| Compound | Symmetry | System | expt. | Method | Remark | Result |
|---|---|---|---|---|---|---|
| Ta2WNb | F-43m | on the lattice of Ta2WMo | - | TPSS | - | N(E) within ~0.2 eV of EF 0.984 states/eV per atom; average vF 6.524 10⁵ m/s |
| BaAlCu₂ | R3m, No. 160 | - | - | PBEsol | - | calculated E_gap 0.00 eV |
| GaPbIO₆ | P312, No. 149 | +0.5% equibiaxial strain in (0001) | - | PBEsol | - | ε(0) 17.8 |
| ScMoV₄ | F4̄3m, No. 216 | in the unit cell of ScMoCr₄ | - | HSE06 | - | calculated E_gap 0.00 eV |
| CoSi | Immm, No. 71 | - | CoSi (P213): highest zone-centre phonon 420 cm⁻¹ (single crystal, infrared reflectivity) | HSE06 | without LO-TO splitting | highest optical phonon frequency at Γ 519 cm⁻¹ |
| ScInAl₂N₄ | C2/m, No. 12 | +1.6% (100) biaxial strain, out-of-plane dimension fixed | - | GW (G₀W₀@r2SCAN) | - | calculated min. direct gap 3.509 eV |
| Ba₄Hf₃O₁₀ | I4/mmm, No. 139 | under +0.75% shear between [100] and [001] | - | HSE06 | - | lowest optical-branch frequency at the BZ center (negative for an imaginary mode) 52.26 cm⁻¹ |
| Y₂Pt₃PdSi₂ | P3m1, No. 156 | in the unit cell of Y₂Pt₃PdGa₂ | - | rev-vdW-DF2 | - | N(E) within ~0.2 eV of EF 0.456 states/eV per atom |
| CdZn₅S₄Te₂ | Cm, No. 8 | - | - | r2SCAN+rVV10 | - | CBM effective mass 0.17 m_e |
| MgAg₂SiTe₄ | I4̄2m, No. 121 | -3% equibiaxial strain in (100) | - | SG4 | without LO-TO splitting | highest optical phonon frequency at Γ 353 cm⁻¹ |
| triclinic CaGe₂O₅ | - | -2% equibiaxial strain in (100) | - | PBEsol | without LO-TO splitting | highest optical phonon frequency at Γ 876 cm⁻¹ |
| Sn₂SiC | Cm, No. 8 | - | - | GAM | - | N(E) within ~0.4 eV of EF 0.107 states/eV per atom |
| HfTiZnIn | P4mm | +1.2% biaxial strain in the (001) plane | - | PBEsol | doubtful: differences from other cells or methods may come from unequal k-meshes, smearings or other settings | lowest optical-branch frequency at the BZ center (negative for an imaginary mode) 93.88 cm⁻¹ |
| NbWTiC₃ | Amm2, No. 38 | - | - | PBEsol | doubtful | λe-ph 1.218; electron mean free path (EMFP) at 300 K 1.409 nm |
| TiMo₅CuAg | Pmm2, No. 25 | - | - | HSE06 | - | N(E) within ~0.2 eV of EF 0.820 states/eV per atom |
| ZrSc2Pt3Pd3In3 | Imm2 | - | - | HISS | - | N(E) within ~0.4 eV of EF 0.378 states/eV per atom |
| Ta₂Ru | Fmmm, No. 69 | - | - | PBEsol | - | volume 16.2 A^3/atom |
| IrCuAl₂ | Cmme, No. 67 | - | - | PBEsol | - | N(E) within ~0.4 eV of EF 0.089 states/eV per atom |
| AuIn₃As₂Te₂ | P4̄m2, No. 115 | under +2.25% shear between [110] and [001] | - | PBEsol | without LO-TO splitting | highest optical phonon frequency at Γ 205 cm⁻¹ |
| ScRhNi₂ | P4/mmm, No. 123 | - | - | HSE06 | doubtful: it relaxed to a cell whose proportions differ from the given one's by over 8% | N(E) within ~0.2 eV of EF 0.224 states/eV per atom; spin polarisation in the vicinity of the Fermi level -10.29 %; largest single-site spin moment (m_max) 0.793 Bohr magnetons |
| Al₃GaTeSe₂S | Pm, No. 6 | - | - | r2SCAN+D3(BJ) | - | volume 25.8 A^3/atom |
| Sr₂NiAl | R3m, No. 160 | - | - | HSE06 | - | lowest optical-branch frequency at the BZ center (negative for an imaginary mode) 62.23 cm⁻¹ |
| zinc-blende AlP | - | under +4.5% shear between [110] and [001] | - | r²SCAN | - | mean distance to the closest neighbouring atom 2.352 Å; shortest bond length from P to its first coordination sphere 2.352 Å; d_max from P to its first coordination shell 2.395 Å |
| Sn2HfGeN4 | Cm | +3% uniaxial strain along [010], other dimensions held | - | r²SCAN | - | mean distance to the closest neighbouring atom 1.984 Å; shortest bond length from Ge to its first coordination sphere 1.832 Å; d_max from Ge to its first coordination shell 1.915 Å |
| Cs₃RbS₂ | P4̄m2, No. 115 | pressurized to 1.5 GPa | - | LDA | - | mean clamped-ion dielectric constant 3.698; long-wavelength index of refraction (isotropic average) 1.923; birefringence n∥ − n⊥ relative to the optic axis -0.001 |
| RuPd5GeSi2 | Amm2 | - | - | PBEsol | without LO-TO splitting | highest optical phonon frequency at Γ 389 cm⁻¹ |
| ScTiV₂P₂ | I4mm, No. 107 | - | - | PBEsol | without LO-TO splitting | highest optical phonon frequency at Γ 402 cm⁻¹ |
| wurtzite CdSe | P6₃mc, No. 186 | -1% equibiaxial strain in (112̄0) | - | r²SCAN | - | strain along the (112̄0) plane normal 1.159 % |
| VWRhAu | Pmmm, No. 47 | - | - | HSE12 | - | lowest optical-branch frequency at the BZ center (negative for an imaginary mode) 72.76 cm⁻¹ |
| Hf2TiS6 | P-3m1 | -1% biaxial strain in the (0001) plane | - | HSE06+D3 | - | strain along the (0001) plane normal 0.297 % |
| RbNbO3 | R3m | on the lattice of KNbO3 | - | HSE06 | - | calculated min. direct gap 4.678 eV |
| LiAlSiO₄ | I4̄, No. 82 | - | LiAlSiO4 (eucryptite): size of the birefringence 0.014 (at 589 nm); LiAlSiO4 (high eucryptite, P6222): refractive index 1.522 (at 589 nm, mean of principal indices) | PBEsol | - | long-wavelength index of refraction (isotropic average) 1.615; birefringence n∥ − n⊥ relative to the optic axis 0.025 |